Q: What does PBEsol give for CaNi2SiAs (I4mm)?
A: The calculated band gap is 0.00 eV.

Task: estimate the LDA result for NaTaOCl4 (C2) (-1.6% biaxial strain in the (100) plane).
Answer: calculated smallest valence-to-conduction band gap at the same k-point 2.574 eV

Task: estimate the PET-OMAD-S (machine-learned potential) result for In2Ga2PAs3 (R3m) (at 4 GPa) (remark: without LO-TO splitting).
Answer: highest optical phonon frequency at Γ 337 1/cm

Task: estimate the HSE06 result for monoclinic Al2CuPdTi2 (C2/m).
Answer: volume 15.2 A^3/atom

Task: estimate the M05-2X result for MgSc2GeO6 (P-3m1) (+1.6% biaxial strain in the (0001) plane).
Answer: calculated smallest valence-to-conduction band gap at the same k-point 3.527 eV

Task: estimate the r²SCAN+SOC result for cubic Cs2H6Sn (Fm-3m).
Answer: electron band mass 0.43 m₀

Q: What does PET-OMAD-S (machine-learned potential) give for hcp Li (P6_3/mmc) (remark: without LO-TO splitting)?
A: The highest optical phonon frequency at Γ is 326 1/cm.

Task: estimate the MACE-MPA-0+D3(BJ) (machine-learned potential) result for Zn5SSe4 (R3m) (+2.4% biaxial strain in the (11-20) plane, other dimensions held).
Answer: strain energy 11.79 meV atom⁻¹ and mean in-plane stress σ∥ (positive = tensile) 3.364 GPa

Q: What does B3PW91 give for orthorhombic CdPbSe4Sn2 (Pmmm)?
A: The volume is 27.0 A^3/atom.

Q: What does r²SCAN+rVV10 give for orthorhombic Hf2Sn (Cmmm) (+2% biaxial (100) strain at constant perpendicular cell length)?
A: The DOS within ~0.2 eV of EF is 0.648 states/eV per atom, the strain energy is 12.93 meV atom⁻¹ and the mean in-plane stress σ∥ (positive = tensile) is 4.598 GPa.

Task: estimate the PBEsol result for orthorhombic Hf2MnNi (Immm).
Answer: volume 15.3 A^3/atom

Task: estimate the SevenNet-0 (machine-learned potential) result for rhombohedral RbSeTeY (R3m).
Answer: C44 14.48 GPa, ν_VRH 0.296, vL (polycrystal) 3.242 km s⁻¹, aggregate shear-wave velocity VS 1.744 km s⁻¹ and θD from elastic constants 178.0 K

Q: What does r²SCAN+rVV10 give for VWSe2Te2 (P3m1)?
A: The calculated band gap is 0.00 eV.

Task: estimate the LDA result for trigonal KLaLi2P2 (P-3m1).
Answer: electron band mass 0.94 m₀

Task: estimate the rigid-ion Morse (force field) result for monoclinic GeO6SiSr2 (P2_1).
Answer: volume 15.5 A^3/atom

Task: estimate the GW (G₀W₀@HSE06) result for monoclinic AlInN4Sc2 (Pm) (+0.5% isotropic strain within the (010) plane).
Answer: calculated band gap 3.10 eV

Q: What does r2SCAN give for monoclinic CdMgSSe2Zn (Cc) (uniaxial strain ε = +0.75% along [010])?
A: The static dielectric constant κ is 8.4.

Q: What does WC give for cubic In2Pt (Fm-3m) (uniaxial strain ε = +0.75% along [110]) (remark: without LO-TO splitting)?
A: The highest optical phonon frequency at Γ is 138 1/cm.

Task: estimate the rev-vdW-DF2 result for orthorhombic AgAlTa (Imma) (remark: doubtful: it includes the strain energy of another functional's geometry).
Answer: ΔEf 0.01 eV atom⁻¹

Q: What does GFN1-xTB (tight binding) give for rhombohedral MoS2 (uniaxial strain ε = +1% along [1-100]) (remark: doubtful: it relaxed to a cell whose proportions differ from the given one's by over 8%)?
A: The volume is 17.9 A^3/atom.
When unstrained MoS2 (R3m) is measured, the volume is 17.61 Å³/atom (diffraction).

Task: estimate the HISS result for orthorhombic Nb2PdPt5 (C222).
Answer: calculated band gap 0.00 eV

Q: What does LDA give for monoclinic AsN4PSr (Cc) (remark: doubtful: it includes the strain energy of another functional's geometry)?
A: The ΔEf is -0.67 eV atom⁻¹.

Q: What does MACE-MPA-0 (machine-learned potential) give for tetragonal Fe7Ga (I4/mmm)?
A: The volume is 12.1 A^3/atom.

Q: What does PBEsol give for SrPb5Te6 (C2/m)?
A: The volume is 34.0 A^3/atom.